First-principles data

| formula | symmetry | system | experimental value | theory | remark | result |
|---|---|---|---|---|---|---|
| Zn2PbSn | Pm | under biaxial strain of -2% in the (001) plane | - | GGA-PBEsol | - | density of states within about 0.2 eV of the Fermi level 0.410 states/eV per atom; mean Fermi velocity 11.02 10⁵ m/s |
| zuktamrurite (iron diphosphide) | - | - | - | GGA-PBE | - | volume 12.8 Å³ per atom |
| Nb3TiO8 | C2/m | - | - | GGA-PBE | - | lattice constant a 9.715 Å; lattice constant b 5.954 Å; lattice constant c 4.853 Å; density 5.379 g/cm³; mean distance to the nearest neighbour 2.027 Å; β of the conventional cell 90.75 ° |
| Sr2HfZrO6 | P4/mmm | - | - | GGA-PBE | - | lattice constant a 4.156 Å; lattice constant c 8.315 Å; density 6.253 g/cm³; mean distance to the nearest neighbour 2.245 Å |
| BaSrNb2O6 | P4/mmm | - | - | SevenNet-l3i5 (machine-learned potential) | - | bulk modulus 168 GPa |
| Mo2RuCo | P4/mmm | - | - | GGA-PBEsol | - | lowest optical phonon at the zone centre (negative if imaginary) 143.8 cm⁻¹ |
| w-aluminium nitride | - | under biaxial strain of -0.8% in the (10-10) plane | unstrained AlN (2H, P63mc): band gap 6.2 eV (300 K) | HSEsol | - | calculated smallest direct gap 5.386 eV |
| fcc iridium | Fm-3m | - | C44 270 GPa (0 K), Poisson's ratio 0.26, longitudinal speed of sound 5285 m/s (polycrystal, 293 K), transverse speed of sound 3.29 km/s (polycrystal), Debye temperature 420 K (calorimetric, fit of specific heat) | GGA-PBE | - | elastic constant C44 254.7 GPa; Poisson's ratio (Hill average) 0.241; longitudinal speed of sound in a polycrystal 5.409 km/s; transverse speed of sound in a polycrystal 3.160 km/s; elastic Debye temperature 427.7 K |
| HfZrTaNb2N5 | Imm2 | - | - | GGA-PBE | - | lattice constant a 3.159 Å; lattice constant b 4.452 Å; lattice constant c 15.98 Å; density 10.44 g/cm³; mean distance to the nearest neighbour 2.213 Å |
| AgLiCl2 | R-3m | +1% axial strain in the [0001] direction | - | MACE-MPA-0+D3(BJ) (machine-learned potential) | - | volume 18.6 Å³ per atom |
| HfZrO4 | I41/a | - | - | GGA-PBEsol | - | volume 11.0 Å³ per atom |
| hcp ruthenium metal | P63/mmc | - | - | EAM (force field) | without LO-TO splitting | highest zone-center phonon frequency 318 cm⁻¹ |
| InGaO3 | R32 | under biaxial strain of +3% in the (10-10) plane | unstrained InGaO3 (β-Ga2O3 type, C2/m): band gap 3.3 eV (approximate) | DFT-LDA | - | calculated smallest direct gap 1.326 eV |
| WTaSi2 | P-6m2 | - | - | DFT-LDA | - | density of states within about 0.2 eV of the Fermi level 0.462 states/eV per atom; mean Fermi velocity 4.810 10⁵ m/s |
| Mg2Zn3O5 | R3m | -1.6% biaxial strain in the (0001) plane | - | PET-OMat-S (machine-learned potential) | - | energy relative to the unstrained cell 4.802 meV/atom; mean in-plane stress, positive in tension -3.954 GPa |
| ordered ZrAs1.25P0.75 | Pm | [010]–[100] shear strain: +1.5% | - | PET-OMAD-S (machine-learned potential) | - | energy relative to the unstrained cell 1.441 meV/atom; shear stress 1.709 GPa |
| Ta4Al3C6 | P63/mmc | - | - | MACE-MPA-0 (machine-learned potential) | - | formation energy -0.41 eV per atom |
| rhombohedral BFO | R3c | - | BiFeO3 (perovskite): saturation moment per atom 0.01 μB (in a saturating field, 5 K, weak ferromagnetism of canted antiferromagnet, epitaxial film, SQUID magnetometry) | GGA-PBEsol | not the ground state | net magnetic moment 0.64 μB per atom |
| Hf2TaTiO8 | P-4m2 | - | - | GGA-PBE | - | largest spin moment on one atom 0.497 μB |
| Ru4Rh2CoCuAl8 | Cmmm | - | - | vdW-DF-C09 | - | formation energy -0.70 eV per atom |
| TiPb2S4Se2 | P-3m1 | - | - | HSEsol | - | calculated band gap 0.00 eV |
| HfZr4CN4 | R3m | under biaxial strain of -1.5% in the (0001) plane | - | PET-MAD-S 1.6 (machine-learned potential) | - | volume 12.0 Å³ per atom |
| wurtzite AlSb | P63mc | at 0.5 GPa | AlSb (F-43m) at ambient pressure: density 4.26 g/cm³ (300 K) | GGA-PBE | - | lattice constant a 4.380 Å; lattice constant c 7.209 Å; density 4.124 g/cm³; mean distance to the nearest neighbour 2.687 Å; mean distance from the Al site to its 4 nearest neighbours 2.689 Å |
| ordered Na0.75Li0.25I | R-3m | - | - | PET-MAD-S 1.6 (machine-learned potential) | - | volume 31.5 Å³ per atom |